DFT results

With DFT-PBEsol, we obtain for Cu4PtAl5 (P4/mmm) a volume per atom of 13 Å³ per atom.

Calculations on Mg2SiO4 (P-3m1) with rMS-RPBEl yield a volume per atom of 11 Å³ per atom. Experimentally, Mg2SiO4 (Pnma) has a volume of 10.37 Å³/atom (diffraction).

Calculations on Si2CN4 (Aea2) (-3% biaxial strain in the (010) plane) with DFT-PBEsol yield a volume per atom of 13 Å³ per atom.

Calculations on SnReS4 (C2/m) with rVV10 yield a volume per atom of 21 Å³ per atom.

With DFT-PBEsol, we obtain for CdHgSeTe (Pmm2) (+1% biaxial strain in the (010) plane) a volume per atom of 32 Å³ per atom.

Calculations on PtPd2Au (P4/mmm) (+2% biaxial strain in the (001) plane) with EAM (force field) yield a volume per atom of 15 Å³ per atom.

With DFT-r2SCAN, we obtain for UPdSb (P6_3/mmc) (remark: doubtful: this method may have relaxed the cell to another structure than the given one) a volume per atom of 21 Å³ per atom.

With SevenNet-l3i5 (machine-learned potential), we obtain for Hf2Zr6ON (I4/mmm) a volume per atom of 19 Å³ per atom.

Calculations on Ni4AgSe8 (F-43m) with DFT (LDA) yield a volume per atom of 19 Å³ per atom.

With Buckingham (force field), we obtain for TiO2 (P6_3/mmc) (at 8 GPa) a volume per atom of 24 Å³ per atom. In the lab, TiO2 (P42/mnm) at ambient pressure shows a volume of 10.39 Å³/atom (diffraction).

Calculations on Sc2Ir4SnGe (P4/nmm) with DFT-HSE06 yield a volume per atom of 16 Å³ per atom.

With PET-MAD-S 1.6 (machine-learned potential), we obtain for ordered Ca2Zn0.5Cd0.5 (P4/nmm) a volume per atom of 32 Å³ per atom.